Simulation summary

| Compound | Space group | Method | Calculated band-gap energy [eV] | expt. |
|---|---|---|---|---|
| LaOBr | P4/nmm | HSE | 5.29 | optical gap 5.35 eV (powder, diffuse reflectance edge) |
| ScPdH | P4/nmm | GGA-PBEsol | 0.00 | - |
| Ta$_2$Pt$_3$Se$_8$ | Pbam | HSE | 1.18 | - |
| CuFeSe2 | I-42d | HSE | 1.46 | - |
| Rb$_2$KTlCl$_4$ | R3m | HSE | 5.52 | - |
| K$_2$Mg(CO$_3$)$_2$ (potassium magnesium carbonate) | R$\bar{3}$m | DD-r2SCANH | 9.05 | - |
| MgHF | C2/m | HSE | 5.92 | - |
| BaMg$_2$Ge$_2$ | P4/nmm | r²SCAN | 0.00 | - |
| YCuS$_2$ | Pnma | DD-r2SCANH with spin-orbit coupling | 2.80 | - |
| ScAlCO | P6$_3$mc | PBE0 | 2.90 | - |
| NaWO2N | I4cm | r2SCAN+rVV10 | 1.16 | - |
| Rb6W2MoO12 | C2/m | HSE | 5.99 | - |
| Ga4SbAs2P | I-42m | DD-RSH-CAM with spin-orbit coupling | 1.23 | - |
| B$_3$AsP$_2$ | R3m | PBE0 | 2.41 | - |
| Cu$_2$BeSiSe$_4$ | I$\bar{4}$ | HSE | 2.37 | - |
| Ta$_4$AlC$_5$ | I4/m | GGA-PBE | 0.00 | - |